DFT results

At the DFT-PBEsol level, zirconium nickel silicide (Zr3NiSi4) [#6] shows a density of electronic states g(E) within roughly 0.2 eV on either side of the Fermi level of 0.533 states/eV per atom. According to rev-vdW-DF2, lanthanum iridium phosphide (LaIrP) [#109] has a density of electronic states g(E) within roughly 0.2 eV on either side of the Fermi level of 0.642 states/eV per atom. At the DFT-r2SCAN level, PbSrNb2O6 [I-42m] shows a density of electronic states g(E) within roughly 0.2 eV on either side of the Fermi level of 0.324 states/eV per atom. According to MS2, RuCu intermetallic [#166] has a density of electronic states g(E) within roughly 0.2 eV on either side of the Fermi level of 1.063 states/eV per atom and an average Fermi velocity of 4.123 10⁵ m/s. At the DFT-PBEsol level, barium strontium niobium oxide (BaSrNb2O6) [#123] shows a ρ of 6.366 g/cm³, a lattice constant a of 4.044 angstrom and an average of the 6 shortest interatomic distances from the Nb site of 2.022 angstrom. At the DFT-PBE level, rubidium-intercalated graphite (RbC8) (uniaxial [010] strain of -1.5%) (remark: doubtful) shows a density of electronic states g(E) within roughly 0.4 eV on either side of the Fermi level of 0.190 states/eV per atom. At the DFT-PBE level, hafnium tantalum tungsten carbide (Hf2Ta3WC6) [#8] (biaxially strained by +2% in the (001) plane, cell otherwise fixed) shows a mean NN distance of 2.255 angstrom, a shortest Hf nearest-neighbour distance of 2.277 angstrom and a d_max from Hf to its first coordination shell of 2.371 angstrom. At the optB88-vdW level, Pd3Nb2S8 [Pbam] (on the lattice of Pd3Nb2Se8) (remark: doubtful: a control may not isolate what it is meant to, or may not be quite as described) shows a CBM effective mass of 0.84 m0. At the r2SCAN+rVV10 level, AlBAs2 [#38] (remark: doubtful: it includes the strain energy of another functional's geometry) shows a ΔEf of 0.33 eV atom⁻¹. At the PBE+U level, potassium niobium chromium oxide (K2Nb4Cr2O13) [#12] shows a magnetization M of 0.00 μB per atom. At the LAK level, scheelite-type hafnium germanate shows a calculated smallest valence-to-conduction band gap at the same k-point of 5.162 eV. At the DFT-PBE level, ordered Ge1.5Si1.5N4 [#5] (remark: doubtful) shows a harmonic average of the effective mass of holes over crystal directions of 1.424 m0. At the DFT (LDA) level, terbium cadmium arsenide (TbCdAs) [#187] (at the lattice parameters of TbInAs) shows a density of electronic states g(E) within roughly 0.2 eV on either side of the Fermi level of 2.662 states/eV per atom, an average Fermi velocity of 0.913 10⁵ m/s, a spin polarization P close to the Fermi level of -77.11 % and a largest local spin magnetic moment μ_spin of 6.387 μB. According to DFT-PBE, chromium boride (Cr5B3) [#140] (-3.6% uniaxial deformation along [001], cell otherwise fixed) has a density of electronic states g(E) within roughly 0.4 eV on either side of the Fermi level of 0.744 states/eV per atom, a strain energy Es of 20.74 meV atom⁻¹ and an applied uniaxial stress (σ > 0 for tension) of -20.92 GPa. At the revPBE level, half-Heusler YNiBi (-3% isotropic strain within the (001) plane) shows a V/N of 22.0 Å3/atom. At the MACE-MPA-0+D3(BJ) (machine-learned potential) level, MgH4ZnO4 [#10] (-1.2% isotropic strain within the (100) plane) shows a strain energy Es of 1.462 meV atom⁻¹ and an average in-plane stress (tensile positive) of -2.471 GPa. According to PET-OMat-S (machine-learned potential), TaPt2Si3 [Pmc21] (remark: without LO-TO splitting) has an ω_max(Γ) of 390 cm^-1. At the SevenNet-0 (machine-learned potential) level, NiFe intermetallic [#166] shows a V/N of 11.3 Å3/atom. In experiments on NiFe (P4/mmm), the volume is 11.49 Å³/atom (diffraction). At the DFT-PBEsol level, IrAg intermetallic [#65] shows a lattice constant a of 2.726 angstrom, a lattice constant b of 4.669 angstrom, a cell length c of 4.824 angstrom, a ρ of 16.23 g/cm³ and a mean NN distance of 2.703 angstrom. At the DFT-PBE level, Ce2Cl3Br3 [Pm] (-1.2% uniaxial strain along [010]) shows a lattice constant a of 7.736 angstrom, a lattice constant b of 4.260 angstrom, a cell length c of 8.036 angstrom, a ρ of 4.462 g/cm³, a mean NN distance of 2.949 angstrom and a shortest Cl nearest-neighbour distance of 2.880 angstrom. At the DFT-PBE level, beta-germanium nitride [#176] shows a lowest zone-centre optic mode frequency (negative when imaginary) of 106.4 cm^-1. At the DFT-PBE level, Sr2VSbO6 [#123] shows a ρ of 5.716 g/cm³, a mean NN distance of 2.147 angstrom, a lattice constant a of 5.707 angstrom, a cell length c of 3.960 angstrom and an average of the 6 shortest interatomic distances from the Sb site of 1.976 angstrom. At the optB88-vdW level, strontium iron hafnium oxide (SrFe2HfO6) [#146] shows a magnetization M of 0.00 μB per atom. At the DFT-PBEsol level, YNi2B2C [I4/mmm] (-3% uniaxial strain along [001], other dimensions held) shows a density of electronic states g(E) within roughly 0.2 eV on either side of the Fermi level of 0.409 states/eV per atom and a strain energy Es of 8.637 meV atom⁻¹.